Calculated properties

| Compound | Space group | Case | measured | Theory | Remark | Result |
|---|---|---|---|---|---|---|
| Zn3Hg3S4Se2 | Pmm2 | Zn-site Li (site 3 of 3), 1 out of 6 | - | DFT (r2SCAN) | - | calculated largest gap near EF 0.774 eV; calculated highest occupied to lowest unoccupied eigenvalue gap 0.000 eV |
| TiLiNO | Pmmn | - | - | DFT (r2SCAN) | - | calculated largest gap near EF 1.410 eV; calculated highest occupied to lowest unoccupied eigenvalue gap 1.410 eV |
| AuLaS2 | C2/m | La-site Hf, 1 out of 9 | - | hybrid DFT (HSE06) | - | calculated largest gap near EF 2.089 eV; calculated highest occupied to lowest unoccupied eigenvalue gap 0.000 eV |
| Cu3PSSe3 | Cm | Se-site Cl (site 1 of 2), 1 out of 12 | - | DFT (r2SCAN) | - | calculated largest gap near EF 0.303 eV; calculated highest occupied to lowest unoccupied eigenvalue gap 0.000 eV |
| HgCd2O3 | R-3m | Cd-site Bi, 1 out of 8 | - | hybrid DFT (HSE06) | - | calculated largest gap near EF 1.301 eV; calculated highest occupied to lowest unoccupied eigenvalue gap 0.000 eV |
| Al2Ga4N5P | R3 | - | - | DFT (LDA) | - | calculated largest gap near EF 1.993 eV; calculated highest occupied to lowest unoccupied eigenvalue gap 1.993 eV |
| Mn2PbBr6 | - | two-dimensional structure | - | HSE03 | - | calculated largest gap near EF 4.092 eV; calculated highest occupied to lowest unoccupied eigenvalue gap 4.092 eV; highest spin moment of any atom 4.571 Bohr magnetons |
| Ag2Cr2O7 | P-1 | Pb substituting for Ag (5-fold site), 1 in 8 | - | DD-r²SCANH | doubtful | calculated largest gap near EF 1.912 eV |
| CaGe3S4 | Pm | - | - | rVV10 | - | calculated largest gap near EF 0.776 eV; calculated highest occupied to lowest unoccupied eigenvalue gap 0.776 eV |
| BiSnRb | P63mc | Sn-site Pb, 1 out of 8 | - | r²SCAN0 | - | calculated largest gap near EF 0.580 eV; calculated highest occupied to lowest unoccupied eigenvalue gap 0.580 eV |
| Al5GaP6 | P-4m2 | neutral P vacancy (site 2 of 3), supercell of 48 atoms | - | TPSS | doubtful | calculated largest gap near EF 1.026 eV |
| SiSSe | Cmmm | Si-site In, 1 out of 8 | - | r²SCAN+D3(BJ)-ATM | - | calculated largest gap near EF 2.224 eV; calculated highest occupied to lowest unoccupied eigenvalue gap 0.000 eV |
| VY2PO8 | I-4m2 | O-site F (next to 1 P), 1 out of 24 | - | r²SCAN+D3(BJ)-ATM | - | calculated largest gap near EF 3.141 eV; calculated highest occupied to lowest unoccupied eigenvalue gap 0.055 eV |
| ZnCdSi2As4 | I-4 | Cd-site Tl, 1 out of 5 | - | TASK | - | calculated largest gap near EF 1.670 eV; calculated highest occupied to lowest unoccupied eigenvalue gap 0.000 eV |
| TaLi3O4 | I-43m | Li-site Zn, 1 out of 12 | undoped TaLi3O4 (alloy, Fm-3m): band gap 4.65 eV | B3PW91 | - | calculated largest gap near EF 3.683 eV; calculated highest occupied to lowest unoccupied eigenvalue gap 1.589 eV; total spin magnetic moment of the cell 1 Bohr magnetons; highest spin moment of any atom 0.431 Bohr magnetons |
| Cd2Zn4SSe5 | Cm | Hg substituting for Zn (site 4 of 4), 1 in 12 | - | TPSSh | - | calculated largest gap near EF 1.629 eV; calculated highest occupied to lowest unoccupied eigenvalue gap 1.629 eV |
| In4GaAl3P8 | Cm | - | - | hybrid DFT (HSE06) | - | calculated largest gap near EF 2.040 eV; calculated highest occupied to lowest unoccupied eigenvalue gap 2.040 eV |
| SnAg2MgTe4 | I-4 | Ag-site Cu (site 2 of 2), 1 out of 8 | - | HISS | - | calculated largest gap near EF 1.464 eV; calculated highest occupied to lowest unoccupied eigenvalue gap 1.464 eV |
| Mg4STe3 | Pmn21 | Au substituting for Mg (site 3 of 3), 1 in 16 | - | TM | - | calculated largest gap near EF 1.962 eV; calculated highest occupied to lowest unoccupied eigenvalue gap 0.268 eV |
| Sr2CN2ClBr | Cm | - | - | DFT (PBEsol) | - | calculated largest gap near EF 4.173 eV; calculated highest occupied to lowest unoccupied eigenvalue gap 4.173 eV |
| Al2O3 | Pm | Al-site Cd (site 6 of 6), 1 out of 12 | undoped Al2O3 (sapphire, R-3c): band gap 9.0 eV (300 K) | hybrid DFT (HSE06) | - | calculated largest gap near EF 4.297 eV; calculated highest occupied to lowest unoccupied eigenvalue gap 0.821 eV; total spin magnetic moment of the cell 1 Bohr magnetons; highest spin moment of any atom 0.351 Bohr magnetons |
| CuLi3Cl4 | R3m | - | - | MS-B86bl | - | calculated largest gap near EF 2.147 eV; calculated highest occupied to lowest unoccupied eigenvalue gap 2.147 eV |
| wolframite-type NbInO4 | - | In-site Hg, 1 out of 4 | - | B3LYP | doubtful: the moment doesn't fit the electron count, so bands are partly filled on this k-mesh | calculated largest gap near EF 3.206 eV; calculated highest occupied to lowest unoccupied eigenvalue gap 0.000 eV; total spin magnetic moment of the cell 0.750 Bohr magnetons; highest spin moment of any atom 0.152 Bohr magnetons |
| Al7GaSb8 | P3m1 | Al-site Ti (site 3 of 7), 1 out of 21 | - | PBE0-1/3 | doubtful | calculated largest gap near EF 1.663 eV; calculated highest occupied to lowest unoccupied eigenvalue gap 1.663 eV |